Simulation summary

compound, space group, case, method, remark, result, measured
tetragonal Nb3Mo2Ru, "P4/mmm, No. 123", -, r2SCAN meta-GGA, -, formation energy from the elements -0.2 eV atom⁻¹, -
GdI3, C2/m, -, r²SCAN+rVV10, -, max. atomic moment 7.01 μB; net magnetization 0.00 T; energy of the lowest non-ferromagnetic order relative to the ferromagnetic state -1 meV per magnetic atom, -
monoclinic zinc tungsten oxide, -, -, r2SCAN meta-GGA, -, single-particle level of the hole polaron measured from the VBM 1.53 eV; energy gain upon hole self-trapping 0.41 eV; depth of the self-trapped hole level on O 1.53 eV, -
Sc3AlN, Pm-3m, -, r2SCAN meta-GGA, -, G-modulus 94 GPa; elastic modulus (E) 222 GPa, Young's modulus = 249 GPa (cubic)
monoclinic Li3BaIn9, "C2/m, No. 12", -, r2SCAN meta-GGA, -, B0 38 GPa, -
Ag2SiS3, Cmc21, -, HSE06 hybrid DFT, -, computed smallest valence-to-conduction band separation at the same k-point 2.82 eV, -
BaBi2O4, C2/m, -, G0W0@r²SCAN (with r²SCAN's spin-orbit coupling added), -, "computed G0W0+SOC direct band gap 4.04 eV; computed direct QP gap minus fundamental QP gap (G_0W_0, SOC included) 0.02 eV", -
cubic Li2RhGa, "F-43m, No. 216", -, DFT (PBEsol), -, cell volume per atom 13 Å³/atom, volume = 13.72 Å³/atom (diffraction)
triclinic RuIn32As7P24, "P1, No. 1", -, HSEsol, the magnetic order is undecided, max. atomic moment 0.94 μB; net magnetization 0.01 T, -
triclinic ScTi7Ta8C16, "P-1, No. 2", -, r2SCAN meta-GGA, -, formation energy from the elements -0.9 eV atom⁻¹, -
tetragonal Ba2In7Ge, "P-4m2, No. 115", -, r2SCAN meta-GGA, -, mass density 6.44 g cm⁻³; energy above the convex hull of competing phases 24 meV atom⁻¹; crystal binding energy relative to isolated atoms 2.95 eV atom⁻¹; electronic DOS g(EF) 0.26 per eV per atom, -
tetragonal NiCu2Zn, "P4/mmm, No. 123", -, r2SCAN meta-GGA, -, charge-current spin polarization Pj (majority spin positive) 0.00 %; lowest plasma frequency ωp along any direction 4.53 eV; largest plasma energy ħω_p along any direction 6.61 eV; resistivity–MFP product 11.6 10⁻¹⁶ Ω m²; resistivity times electron mean free path along the axis where the product is smallest 9.8 10⁻¹⁶ Ω m²; highest ρλ among the transport axes 18.5 10⁻¹⁶ Ω m², -
monoclinic Sc5Ga3, "C2/m, No. 12", -, r2SCAN meta-GGA, the magnetic order is undecided, magnetization M 0.0 μB per atom, -
Pd7Au5, P-4m2, -, r2SCAN meta-GGA, the magnetic order is undecided, magnetization M 0.1 μB per atom, -
monoclinic Sn3WO6, "C2/c, No. 15", -, G0W0 with spin-orbit coupling, -, computed band-gap energy 3.2 eV, -
IrBe4Al, F-43m, -, r2SCAN meta-GGA, -, mass density 7.50 g cm⁻³; crystal binding energy relative to isolated atoms 4.95 eV atom⁻¹, -
tetragonal Mn3Co4Ga, "I4/mmm, No. 139", -, r2SCAN meta-GGA, -, B0 198 GPa, -
orthorhombic ScZr2N3(010) surface, "Immm, No. 71", -, r2SCAN meta-GGA, "on (010), next to N and Zr", dissociative adsorption barrier of gas-phase H2 (r2SCAN) 0.536 eV; dissociation barrier of adsorbed H2 (r2SCAN) 0.64 eV; ETS for H2 dissociation in r2SCAN 0.54 eV; dissociative chemisorption energy of H2 with fragments on neighbouring sites at the r²SCAN level 0.33 eV, -
K4GeSe4, P-421c, -, HSE06 hybrid DFT, -, computed band-gap energy 3.0 eV, K4GeSe4 (cubic): band gap = 2.46 eV
triclinic MnFe4Ga, "P-1, No. 2", -, r2SCAN meta-GGA, -, elongation of the Wulff shape 1.02; degree of flatness of the equilibrium particle shape 1.04; dominant facet family's share of the equilibrium crystal shape (ECS) area 11 %; mean specific surface energy of the Wulff polyhedron 2.015 J m⁻²; E_form (5 nm NP) 0.150 eV atom⁻¹; Wulff crystal sphericity 0.96, -
Hf2FeSi2, C2/m, -, r2SCAN meta-GGA, -, max. atomic moment 1.52 μB; net magnetization 0.00 T; magnitude of the spin polarisation P at the Fermi energy 0.00 %; energy of the lowest non-ferromagnetic order relative to the ferromagnetic state -67 meV per magnetic atom, -
tetragonal Ba3Y2O6, "I4/mmm, No. 139", iron replacing yttrium (Fe_Y), the study of a defect in HSE06 (in r²SCAN's lattice), -, "depth of the defect donor level from the conduction band edge (HSE06 hybrid functional) 3.10 eV; HSE06 defect acceptor level above the VBM 2.90 eV; min(ET − EV, EC − ET) for the deepest defect level in HSE06 1.09 eV", -
orthorhombic Y4GaGe3, "Pmm2, No. 25", -, r2SCAN meta-GGA, -, magnetization M 0.0 μB per atom, -
orthorhombic Sc3MgIn(151) surface, "Cmcm, No. 63", -, r²SCAN+rVV10, -, surface energy γ 1.3 J m⁻², -
rhombohedral Na2Hf(OH)6, "R-3, No. 148", -, r²SCAN+rVV10, -, B0 37 GPa, -
orthorhombic K4P3, "Cmcm, No. 63", -, r2SCAN meta-GGA, -, magnetization M 0.0 μB per atom, -
orthorhombic Th2S3 (dithorium trisulfide), "Pnma, No. 62", (101) surface, r2SCAN meta-GGA, "on (101), with the saddle 0.15 eV below the gas", dissociative adsorption barrier of gas-phase H2 (r2SCAN) 0 eV, -
hexagonal Ta3GaC2, "P63/mmc, No. 194", NM calculation, r2SCAN meta-GGA, -, mass density 13.45 g cm⁻³; crystal binding energy relative to isolated atoms 7.59 eV atom⁻¹; electronic DOS g(EF) 0.081 per eV per atom, -
trigonal KBiMgCl6, "P-31c, No. 163", -, r²SCAN+rVV10, -, B0 20 GPa, -
triclinic La3Si2O(100) surface, "P-1, No. 2", -, r²SCAN+rVV10, -, work function 2.1 eV, -
Tm4Ge3Si, Pmm2, -, r2SCAN meta-GGA, -, mean energy for a set of vacant lattice sites 1.82 eV, -
AgBiS2, R-3m, -, r²SCAN+D4, -, B0 71 GPa, -